With r2SCAN+SOC, we obtain for RaBaSe2 [R-3m] a calculated Eg of 2.35 eV.
With r²SCAN, we obtain for In3VO4 [Imm2] (remark: doubtful) an electron effective mass of 0.76 mₑ.
With MS0, we obtain for Ca3MgAg2 [P4/mmm] a ΔHf of -0.23 eV atom⁻¹.
Calculations on KRbMg3GeP4 [P2] (+1.2% uniaxial strain along [001]) with r²SCAN yield an elastic strain energy of 0.310 meV/atom and a uniaxial stress (+ tensile, − compressive) of 0.320 GPa.
Calculations on Sn4S7Se [R3m] (at 1.5 GPa) with PET-OMat-S (machine-learned potential) yield a V/N of 23.8 A^3/atom.
With mBJ, we obtain for MgTe [F-43m] (-3.6% uniaxial strain along [001]) a calculated lowest direct band-gap energy E_dir of 3.410 eV. In the lab, unstrained MgTe (F-43m) shows a band gap of 3.5 eV (quoted in the Experimental column of Table 1).
With HSE, we obtain for Mg2Pd3Sn [C2/m] a V/N of 16.4 A^3/atom.
With PET-OMat-S (machine-learned potential), we obtain for LaAuZnGa2 [I-4m2] a ΔHf of -0.61 eV atom⁻¹.